First-principles data

At the HSE level, osmium replacing ruthenium ($\mathrm{Os_{Ru}}$) in V$_{2}$Ru (I4/mmm, tetragonal) (site fraction 1/9) (remark: doubtful: it includes the strain energy of another functional's geometry) shows an energy of substitution of -0.10 eV.
At the MS0 level, the (0001) surface of Cs3Bi2Cl9 (P321) (9.4 Å film) (remark: doubtful: it includes the strain energy of another functional's geometry) shows an E$_{surf}$ of 0.06 J/m^2.
At the EAM (force field) level, ZrAg$_{4}$ (C2/m, monoclinic) shows a Hill shear modulus of 20.95 GPa, an isotropic Young's modulus in the Voigt–Reuss–Hill (VRH) scheme of 58.54 GPa, a ν$_{VRH}$ of 0.397, a polycrystalline longitudinal sound velocity of 3.596 km s⁻¹, a v$_{t}$ (polycrystal) of 1.484 km s⁻¹ and a Debye temperature Θ$_{D}$ from the average sound velocity of 189.9 K.
According to r²SCAN, a neutral oxygen vacancy ($\mathrm{V_{O}}$) (site 1 of 3) in CaNb$_{2}$O$_{6}$ (C2/m, monoclinic) (36-atom supercell, referenced to the pure elements) has a formation enthalpy of 6.37 eV.
According to vdW-DF-C09, a (110) slab of MnCo$_{4}$Al$_{5}$ (P4/mmm, tetragonal) (8.0-Å-thick slab) has a net magnetic moment μ of 0.24 μ_B/atom.
According to LDA, NiCr$_{2}$Te$_{4}$ (I4$_{1}$/amd, tetragonal) has a density of states within about 0.4 eV of the Fermi energy of 0.592 states/eV per atom, a spin polarization ratio near the Fermi energy of 22.17 % and a maximum local spin moment of 3.173 Bohr magnetons.
According to r²SCAN, a neutral gold vacancy ($\mathrm{V_{Au}}$) (next to 4 Bi, 3 In and 1 Sb) in Au$_{4}$In$_{4}$Bi$_{3}$Sb (Cm, monoclinic) (36-atom supercell, referenced to the pure elements) (remark: doubtful: it includes the strain energy of another functional's geometry) has a formation enthalpy of 0.33 eV.
At the r²SCAN level, a neutral Bi-on-Sr antisite in SrBi2ZrO6 (R3) (40-atom cell) shows a net spin magnetic moment per cell of 1 Bohr magnetons and a maximum local spin moment of 0.189 Bohr magnetons.
At the HISS level, a neutral Cu vacancy in Pd6CuGa (P4/mmm) (32-atom cell) shows a density of states within about 0.4 eV of the Fermi energy of 0.632 states/eV per atom.
At the GGA-PBEsol level, a (001)-oriented surface of Na3HoCl6 (No. 14) (d_slab = 5.0 Å) shows a maximum local spin moment of 3.830 Bohr magnetons.
According to GGA-PBEsol, Sn2Si3C2Ge3 (I-4m2) has a cell parameter a of 3.747 Å, a unit cell dimension c of 26.45 Å, a density of 5.040 g cm⁻³, a mean distance to the closest neighbouring atom of 2.230 Å and a separation of the closest pair of atoms of 2.042 Å.
At the GGA-PBEsol level, Nb$_{5}$CrMn$_{4}$ (P4/mmm, tetragonal) shows a density of states within about 0.2 eV of the Fermi energy of 0.612 states/eV per atom, a spin polarization ratio near the Fermi energy of -7.83 %, a Hill shear modulus of 80.34 GPa, an isotropic Young's modulus in the Voigt–Reuss–Hill (VRH) scheme of 216.2 GPa, a C$_{11}$ of 424.3 GPa and a C$_{12}$ of 141.8 GPa.
According to HSE, a (001) slab of Au$_{2}$Ag$_{3}$ (C2/m, monoclinic) (13.6-Å-thick slab) has a density of states within about 0.2 eV of the Fermi energy of 0.223 states/eV per atom.
At the GGA-PBEsol level, a neutral iridium vacancy ($\mathrm{V_{Ir}}$) (next to 2 Co, 8 Ir and 2 Ni) in Ir$_{6}$CoNi (C2/m, monoclinic) (32-atom supercell) shows a density of states within about 0.4 eV of the Fermi energy of 1.246 states/eV per atom, a spin polarization ratio near the Fermi energy of -2.43 %, a net spin magnetic moment per cell of 7.671 Bohr magnetons and a maximum local spin moment of 1.482 Bohr magnetons.
According to HSE, CuBS$_{2}$ (I$\bar{4}$2d, tetragonal) has a computed largest energy gap near the Fermi level of 2.747 eV and a computed gap between the highest occupied and lowest unoccupied levels of 2.747 eV. As measured, it has a band gap of 3.61 eV (powder, UV-Vis diffuse reflectance).
According to GGA-PBEsol, PbGe$_{2}$Se$_{3}$ (Cmcm, orthorhombic) has a mean atomic volume of 24.0 Å3/atom.
At the HSE level, the (11-20) surface of NiCu5 (P-3m1) (7.5 Å film) (remark: doubtful: it includes the strain energy of another functional's geometry) shows an E$_{surf}$ of 1.54 J/m^2.
According to HSE, Co$_{4}$Ni$_{4}$CuRu$_{5}$ (Pm, monoclinic) (remark: doubtful: it includes the strain energy of another functional's geometry) has a formation enthalpy of 0.11 eV per atom.
At the r²SCAN level, ZnCPN (Fdd2, orthorhombic) shows an effective mass of electrons of 0.65 m₀.
According to r²SCAN, Ti$_{4}$C$_{3}$Sb (C2/m, monoclinic) has a mean atomic volume of 12.6 Å3/atom.
According to rMS-RPBEl, a neutral molybdenum vacancy ($\mathrm{Vac_{Mo}}$) (site 1 of 4) in V$_{3}$Mo$_{5}$N$_{8}$ (P2/m, monoclinic) (32-atom supercell, referenced to the pure elements) (remark: doubtful: it includes the strain energy of another functional's geometry) has a formation enthalpy of 2.66 eV.
At the HSE level, Li3CeSb2 (P-3m1) shows a net magnetic moment μ of 0.17 μ_B/atom.
According to r2SCAN+rVV10, sodium replacing germanium ($\mathrm{Na_{Ge}}$) (6-fold site) in cubic spinel Ge$_{3}$N$_{4}$ (site fraction 1/12) (remark: doubtful: it includes the strain energy of another functional's geometry) has an energy of substitution of 5.40 eV.
At the GGA-PBEsol level, Pt$_{2}$Au (P$\bar{3}$m1, trigonal) shows a formation enthalpy of 0.04 eV per atom.